DFT results

tetragonal Fe2B (space group I4/mcm) | revPBE+D3 | net magnetic moment μ: 1.2 Bohr magnetons per atom [expt.: saturation moment per atom = 1.27 μB (extrapolated to 0 K)]
1T-zirconium(IV) sulfide (space group P-3m1, #164) | r2SCANh | calculated E_g (direct): 2.59 eV
trigonal Rb2ZrF6 (rubidium hexafluorozirconate) (space group P-3m1, #164) | BEEF-vdW | calculated E_g (direct): 6.88 eV
hexagonal terbium indate (space group P63cm, #185) | vdW-DF3-opt2 | volume: 14 A^3/atom [expt.: volume = 14.14 Å³/atom (273 K, diffraction)]
monoclinic CoP2 (cobalt diphosphide) (space group P21/c, #14), r2SCAN-optimized structure | CAM-B3LYP | calculated E_g (direct): 3.06 eV [expt.: band gap = 0.34 eV (powder, temperature dependence of resistivity)]
tetragonal potassium hydrogen fluoride | B3LYP | formation energy: -2.4 eV atom⁻¹ [expt.: formation enthalpy = -927.8 kJ/mol (298.15 K, evaluated thermochemical table)]
ZnWO4 (space group P2/c), on the r2SCAN structure | B3LYP | calculated E_g (direct): 4.74 eV
cubic GdB6 (gadolinium hexaboride) (space group Pm-3m, #221) | GGA-PBE | shear modulus (isotropic average): 96.7 GPa | polycrystalline elastic modulus E: 244 GPa | aggregate Poisson's ratio: 0.259 | elastic tensor component C11: 462 GPa | elastic tensor component C12: 21.6 GPa | elastic tensor component C13: 21.6 GPa [expt.: Young's modulus = 209 GPa (polycrystal, 96.7% dense), C11 = 467 GPa (single crystal, 200 K, ultrasonic), C12 = 51 GPa (single crystal, 200 K, ultrasonic)]
SrB6 (space group Pm-3m) | PBE+D3 | cell parameter a: 4.166 Å [expt.: a = 4.198 Å (CaB6 type, 300 K, X-ray diffraction)]
alpha-gallium(III) nitride, r2SCAN-optimized structure | an optimally tuned hybrid with spin-orbit coupling | calculated VBM–CBM gap: 3.5 eV [expt.: band gap = 3.36 eV (300 K, direct)]
EuF2 (space group Fm-3m) | PBE+D3 | bulk modulus B: 69 GPa [expt.: bulk modulus = 64.4 GPa (fluorite, 300 K, adiabatic, ultrasonic pulse)]
rutile NiF2 (space group P42/mnm) | B3LYP | shear modulus (isotropic average): 45.7 GPa | polycrystalline elastic modulus E: 121 GPa | aggregate Poisson's ratio: 0.322 | elastic tensor component C11: 140 GPa | elastic tensor component C12: 101 GPa | elastic tensor component C13: 83.9 GPa [expt.: shear modulus = 45.2 GPa (single crystal, Voigt-Reuss-Hill average of measured single-crystal constants), Poisson's ratio = 0.331 (rutile, 300 K, Hill average from single-crystal elastic constants, ultrasonic pulse), C11 = 145 GPa (300 K, ultrasonic pulse superposition), C12 = 110.4 GPa (300 K, ultrasonic pulse superposition), C13 = 90.9 GPa (300 K, ultrasonic pulse superposition)]
thortveitite-type Mn2P2O7 (space group C2/m) | RPBE (remark: in its own antiferromagnetic order) | net magnetic moment μ: 0.0 Bohr magnetons per atom
chalcostibite copper antimony disulfide | r²SCAN | formation energy: -0.3 eV atom⁻¹ [expt.: formation enthalpy = -126.9 kJ/mol (powder, 298 K, EMF with a Cu+ solid electrolyte)]
B2 MgAg (space group Pm-3m) | vdW-DF3-opt2 | bulk modulus B: 69 GPa [expt.: bulk modulus = 64.8 GPa (beta', single crystal, 350 K, from single-crystal elastic constants)]
α-lithium zinc phosphate | B3LYP | electronic contribution to the dielectric constant: 2.47
cubic cesium silver bismuth chloride | AM05 | shear modulus (isotropic average): 8.18 GPa | polycrystalline elastic modulus E: 22.1 GPa | aggregate Poisson's ratio: 0.353 | elastic tensor component C11: 36.4 GPa | elastic tensor component C12: 19.4 GPa | elastic tensor component C13: 19.4 GPa [expt.: C11 = 42.8 GPa (single crystal, 293 K, Brillouin light scattering), C12 = 21.2 GPa (single crystal, 293 K, Brillouin light scattering)]
cubic cobalt diselenide | vdW-DF-cx | volume: 16 A^3/atom [expt.: volume = 16.76 Å³/atom (diffraction)]
Ba2ZnWO6 (space group Fm-3m) | vdW-DF3-opt2 | cell parameter a: 8.124 Å [expt.: a = 8.116 Å]
Pb2VO2(SeO3)2Cl (space group P21), on the r2SCAN structure | DD-r2SCANH with spin-orbit coupling | calculated E_g (direct): 3.28 eV
rock salt lead(II) selenide | HSE06+D3 | cell parameter a: 6.064 Å [expt.: a = 6.15 Å (NaCl type)]
orthorhombic Na2W2O7 (sodium ditungstate) (space group Cmce, #64) | PBE+U | electronic contribution to the dielectric constant: 3.12
B1 rubidium fluoride | optB86b-vdW | shear modulus (isotropic average): 14.8 GPa | polycrystalline elastic modulus E: 38.0 GPa | aggregate Poisson's ratio: 0.285 | elastic tensor component C11: 65.4 GPa | elastic tensor component C12: 11.5 GPa | elastic tensor component C13: 11.5 GPa [expt.: shear modulus = 13 GPa (rocksalt), Young's modulus = 33.35 GPa (NaCl structure, polycrystal, 298 K, Voigt-Reuss-Hill average of single-crystal constants, from single-crystal elastic constants), Poisson's ratio = 0.299 (rock salt, 295 K, Hill average of single-crystal constants, ultrasonic pulse), C11 = 57 GPa (rock salt, single crystal), C12 = 13.95 GPa (300 K)]
hcp rhenium | revPBE+D3 | elastic tensor component C33: 728 GPa | elastic tensor component C44: 177 GPa | elastic tensor component C66: 187 GPa [expt.: C33 = 683 GPa (hcp), C44 = 161 GPa (hexagonal, single crystal, 298 K), C66 = 171.4 GPa (hexagonal, single crystal, 298 K)]
scheelite-type sodium periodate | r2SCANh | volume: 14 A^3/atom [expt.: volume = 14.18 Å³/atom (diffraction)]
cubic SrF2 (space group Fm-3m) | PET-OMat, Reuss's bound at 300 K, on a structure that the potential relaxed and DFT didn't | bulk modulus B: 60 GPa [expt.: bulk modulus = 71.4 GPa (adiabatic)]
LaIn3 (space group Pm-3m) | LAK | longitudinal sound velocity: 3.50 km s⁻¹ | transverse acoustic velocity: 1.97 km s⁻¹ | T_D: 212 K [expt.: Debye temperature = 170 K (AuCu3 type, calorimetric, fit to heat capacity over 7-300 K)]
tetragonal NdTe2 (neodymium ditelluride) (space group P4/nmm, #129) | GGA-PBEsol | formation energy: -1.3 eV atom⁻¹
chalcopyrite CuGaTe2 (space group I-42d) | r2SCANh | calculated VBM–CBM gap: 1.3 eV [expt.: band gap = 1.23 eV (chalcopyrite)]
tetragonal Nb5Ga3 (space group I4/mcm, #140) | r²SCAN | volume: 17 A^3/atom [expt.: volume = 16.78 Å³/atom (diffraction)]
wurtz-stannite Li2CdGeS4 | r2SCAN+D4 | volume: 21 A^3/atom [expt.: volume = 21.10 Å³/atom (296 K, diffraction)]
NbMn2 (space group P63/mmc) | vdW-DF3-opt2 | formation energy: -0.2 eV atom⁻¹ [expt.: formation enthalpy = -45.04 kJ/mol (C14 Laves, MgZn2-type, 298 K, drop isoperibolic calorimetry in Ni bath)]